First-principles data

| Formula | Space group | Case | Method | Remark | Result | expt. |
|---|---|---|---|---|---|---|
| LiMn4Ni3O12 | R-3 | - | PBE+U | - | a 10.33 angstrom; unit cell dimension c 6.311 angstrom | - |
| Mn6GaSn | P-6m2 | spins ferromagnetic | MS2 | - | net spin moment 1.31 μB per atom | - |
| lead(II) chloride | - | nanosheet | HSE06@PBE | - | E_vac − E_CBM 3.94 eV | - |
| Mg3CdZn2S6 | Pm | - | HSE06@PBE | - | calculated direct gap Eg,dir 3.218 eV | - |
| Ge2Au2Te5 | P-3m1 | P-3m1 ordering, 29% unlike pairs | rVV10 | - | a 4.266 angstrom; unit cell dimension c 15.51 angstrom; D_calc 7.994 g/cm3; mean distance to the closest neighbouring atom 2.955 angstrom | - |
| LaFe2Si2 | I4/mmm | lattice fixed to that of LaRu2Si2 | revPBE | - | density of states N(E) averaged over approximately EF ± 0.2 eV 0.654 states/eV per atom | - |
| Ga2NAs | Cm | under biaxial strain of +1% in the (001) plane | PBEsol | - | average volume per atom 16.6 Å^3/atom | - |
| Zr3TiO6Te2 | Pm | under biaxial strain of +1.6% in the (010) plane | r2SCAN | doubtful: the gap is so narrow that the bands may be crossed or inverted | calculated band gap Eg 0.12 eV | - |
| CeLaRu4 | F-43m | at 12 GPa | PBEsol | - | average volume per atom 16.7 Å^3/atom | - |
| Cd3InAlO6 | R3m | - | SevenNet-0 (machine-learned potential) | - | formation energy from the elements -1.38 eV atom⁻¹ | - |
| Sc3AlN4 | P-43m | +1.5% axial strain in the [110] direction | B3LYP | - | calculated band gap Eg 4.07 eV | - |
| Mg2SnSiN4 | C2 | pressurized to 16 GPa | MACE-MPA-0+D3(BJ) (machine-learned potential) | - | average volume per atom 11.2 Å^3/atom | - |
| BaFe2Te3 | Cmcm | - | LDA | - | density of states N(E) averaged over approximately EF ± 0.4 eV 0.910 states/eV per atom; spin polarization near the Fermi level -12.12 %; maximum site-projected spin moment 2.151 μB | - |
| SnGe3 | P3m1 | - | GFN1-xTB (tight binding) | - | average volume per atom 26.2 Å^3/atom | - |
| InTl2GaSe4 | P2/m | +1% biaxial strain in the (001) plane | PET-OMAD-S (machine-learned potential) | - | average volume per atom 25.4 Å^3/atom | - |
| B2 AuZn | Pm-3m | under biaxial strain of -1% in the (001) plane | PBE | without LO-TO splitting | ω_max(Γ) 133 1/cm | - |
| GaAlN2 | P3m1 | - | HSE06 | - | calculated band gap Eg 4.23 eV | - |
| Al2GeSiO7 | Cm | -0.5% biaxial strain in the (001) plane | r2SCAN | doubtful | directional harmonic mean hole mass ⟨1/mh*⟩⁻¹ 1.905 m_e | - |
| BaSc2SnO6 | R32 | pressurized to 12 GPa | PET-OMat-S (machine-learned potential) | - | average volume per atom 12.7 Å^3/atom | - |
| Ge3S2Se | I4/mmm | - | r2SCAN | - | average volume per atom 20.5 Å^3/atom | - |
| HfZrGeTiO8 | I-4 | - | HSE06 | - | calculated direct gap Eg,dir 5.196 eV | - |
| In3GaO6 | R3 | under biaxial strain of -1.6% in the (0001) plane | PBEsol | - | CBM effective mass 0.18 m_e | - |
| zinc-blende tungsten mononitride | - | - | PBEsol | - | formation energy from the elements 0.08 eV atom⁻¹ | WN (phase not stated): formation enthalpy -24 kJ/mol |
| Ga2Al5As7 | C2 | C2 ordering, 52% unlike pairs | MACE-MPA-0+D3(BJ) (machine-learned potential) | - | configurational energy relative to the ordered C2 structure containing 48% unlike pairs 0.623 meV/atom | - |
| Mg2Lu | P63/mmc | - | WC | - | density of states N(E) averaged over approximately EF ± 0.2 eV 0.899 states/eV per atom; G_VRH 12.53 GPa; Young's modulus E in the Hill approximation 33.96 GPa; second-order elastic constant C11 46.50 GPa; second-order elastic constant C12 37.28 GPa; second-order elastic constant C13 25.18 GPa | - |
| InS | - | sheet, on the lattice of InSe | PBEsol | - | IP 6.15 eV | - |
| K2NiF4-type Ba2ZrO4 | - | - | GW (G₀W₀@PBEsol) | - | calculated direct gap Eg,dir 4.937 eV | - |
| bismuth telluride | - | nanosheet | PET-OMat-S+D3(BJ) (machine-learned potential) | without LO-TO splitting | ω_max(Γ) 148 1/cm | - |
| NbFe6Ge6 | P6/mmm | - | PBE | - | a 5.024 angstrom; unit cell dimension c 8.088 angstrom; D_calc 8.114 g/cm3; mean distance to the closest neighbouring atom 2.523 angstrom; minimum first-shell distance around Nb 2.729 angstrom; maximum first-shell bond length around niobium 3.220 angstrom | a = 5.013, c = 8.019 Å (300 K, powder neutron diffraction) |
| NbRh3 | Pm-3m | - | PBE | - | second-order elastic constant C44 182.2 GPa; VRH Poisson's ratio 0.254; polycrystalline longitudinal sound velocity 6.322 km/s; transverse wave speed cT in a polycrystalline solid 3.630 km/s; ΘD (elastic) 489.9 K | - |
| skutterudite rhodium triantimonide | - | under biaxial strain of -2.4% in the (001) plane | LDA | - | D_calc 8.264 g/cm3; mean distance to the closest neighbouring atom 2.562 angstrom; minimum first-shell distance around Sb 2.549 angstrom; maximum first-shell bond length around antimony 2.935 angstrom; ε⊥ (normal to the (001) plane) 1.453 % | unstrained RhSb3 (skutterudite, Im-3): density 7.9 g/cm³ (298 K, X-ray density) |
| Ge3Si5 | Cm | -1.5% axial strain in the [100] direction | GFN1-xTB (tight binding) | doubtful: the gap is so narrow that the bands may be inverted | CBM effective mass 0.29 m_e | - |